At the r2SCAN0 level, CaH2 in Fm-3m (at 16 GPa) shows a computed band gap of 1.43 eV.
According to PET-OMAD-S (machine-learned potential), HORb in P2<sub>1</sub>/m (+0.8% equibiaxial strain in (001)) has a volume of 16.7 Å³ per atom.
At the rev-vdW-DF2 level, GaGe<sub>2</sub>SbTe<sub>5</sub> in P3m1 shows a computed band gap of 0.00 eV.
According to PBE, AlInP<sub>2</sub> in P-4m2 (+1% equibiaxial strain in (001)) has an energy relative to the unstrained cell of 1.478 meV/atom and a mean in-plane stress, positive in tension of 1.017 GPa.
According to vdW-DF-C09, SSeW in P-3m1 has a hole mass (harmonic mean over directions) of 0.688 m_e.
At the HSE06@PBE level, MgO<sub>2</sub>Sn in P4mm shows a computed band gap of 2.30 eV.
At the HSE06@PBE level, Hf<sub>2</sub>MgO<sub>6</sub>Zn in R3 shows a computed smallest direct gap of 6.408 eV.
At the PBE+SOC level, a sheet of GaSe (+1.5% uniaxial strain in its plane, at right angles to a shortest lattice vector) shows an ionization potential of 5.77 eV.
According to PBEsol, Al<sub>2</sub>CoNb in P4/mmm (strained +1.5% in shear between [110] and [001]) has a mean distance to the nearest neighbour of 2.695 Å, a shortest distance from Al to its first shell of neighbours of 2.695 Å and a longest distance from Al to its first shell of neighbours of 2.724 Å.
According to PBE, α-AlNaO<sub>2</sub> has a mean electron effective mass of 0.38 electron masses.
According to LDA, MnCl2 in C2/m (-3.6% biaxial strain in the (001) plane) has a net magnetic moment of 0.00 μB per atom.
According to optB88-vdW, HfPtS4 in P2/m (+3% uniaxial strain along [100]) has a hole mass (harmonic mean over directions) of 0.626 m_e.
At the GFN1-xTB (tight binding) level, Ge<sub>3</sub>Si<sub>5</sub> in Pmm2 (+4.5% equibiaxial strain in (001)) shows a lowest optical phonon at the zone centre (negative if imaginary) of 85.61 cm⁻¹.
Measurements on CrNNb (P4/nmm) find a volume of 11.36 Å³/atom (diffraction). At the rev-vdW-DF2 level, CrNNb in P4/nmm shows a volume of 11.2 Å³ per atom.
According to PET-OMat-S (machine-learned potential), Ga<sub>4</sub>SrTi in P6/mmm has a lowest optical phonon at the zone centre (negative if imaginary) of -101.8 cm⁻¹.
At the rigid-ion Morse (force field) level, Ba<sub>3</sub>O<sub>9</sub>Ti<sub>2</sub>Zr in Cmm2 (-0.8% equibiaxial strain in (100)) (remark: doubtful) shows a volume of 13.3 Å³ per atom.
In experiments on MgO2Zn (alloy, P63mc), the band gap is 4.5 eV (film). According to LDA, MgO<sub>2</sub>Zn in Pmma (+2% biaxial strain parallel to (100), zero out-of-plane strain) has a computed smallest direct gap of 2.172 eV.
At the vdW-DF-C09 level, LiMo<sub>3</sub>S<sub>6</sub> in P-3m1 shows a density of states within about 0.2 eV of the Fermi level of 0.569 states/eV per atom.
According to PBE, Ag<sub>3</sub>B<sub>2</sub>Zr in P6/mmm (using the ZrCo<sub>3</sub>B<sub>2</sub> cell parameters) has a mean distance to the nearest neighbour of 2.191 Å and a mean distance from the Ag site to its 4 nearest neighbours of 2.067 Å.
At the PBEsol level, HfO<sub>4</sub>Zr in P2<sub>1</sub>/m (+1% equibiaxial strain in (001)) shows a hole mass (harmonic mean over directions) of 1.191 m_e, an energy relative to the unstrained cell of 1.769 meV/atom and a mean in-plane stress, positive in tension of 2.868 GPa.
According to SCAN, O<sub>5</sub>SnTe in Amm2 (using the SnWO<sub>5</sub> cell parameters) (remark: doubtful) has a density of states within about 0.4 eV of the Fermi level of 0.091 states/eV per atom.
As measured, CuS4Ti2 (Fd-3m) has a volume of 17.89 Å³/atom (293 K, diffraction). At the LDA level, thiospinel CuS<sub>4</sub>Ti<sub>2</sub> shows a volume of 16.7 Å³ per atom.
At the PET-OMAD-S (machine-learned potential) level, CuCoTiO4 in Imma (remark: without LO-TO splitting) shows a highest zone-center phonon frequency of 618 cm⁻¹.
At the MACE-MPA-0 (machine-learned potential) level, Li2TaNbS6 in R3 shows a shear modulus (Hill average) of 19.42 GPa, a Young's modulus (Hill average) of 48.85 GPa, an elastic constant C11 of 73.15 GPa, an elastic constant C12 of 20.94 GPa, an elastic constant C13 of 15.75 GPa and an elastic constant C33 of 54.97 GPa.
Experiment gives unstrained Cl3CsHg (Pm-3m) a volume of 32.20 Å³/atom (diffraction). At the PBE+D3(BJ) level, cubic perovskite Cl<sub>3</sub>CsHg (uniaxial [110] strain of +1.5%) shows a volume of 30.4 Å³ per atom.
According to PBEsol, CuInO in Aem2 (uniaxial [100] strain of -1%) has a lattice constant a of 10.35 Å, a lattice constant b of 6.347 Å, a lattice constant c of 6.030 Å, a density of 6.517 g/cm³, a mean distance to the nearest neighbour of 1.985 Å and a shortest distance from In to its first shell of neighbours of 2.102 Å.
According to r2SCAN, BaO<sub>6</sub>SrTiZr in P4/nmm has an energy relative to the F-43m order of -5.136 meV/atom.
Measurements on unstrained Co5Y (CaCu5 type, P6/mmm) find a saturation moment per atom of 1.39 μB (4.2 K). At the PBEsol level, Co<sub>5</sub>Y in P6/mmm (-1.5% equibiaxial strain in (0001)) shows a net magnetic moment of 1.12 μB per atom.
According to PBE+SOC, Si3C2Ge in P3m1 has a formation energy of 0.20 eV per atom.
According to PBEsol, CuSnO2 in Imma (-1% biaxial strain in the (100) plane) has a volume of 16.4 Å³ per atom.
According to PBE, HfO<sub>8</sub>Ti<sub>3</sub> in P2 (+1% equibiaxial strain in (001)) (remark: doubtful) has a mean electron effective mass of 3.60 electron masses.
At the PET-MAD-S 1.6 (machine-learned potential) level, Ga3AlN2As2 in Cm shows a volume of 16.4 Å³ per atom.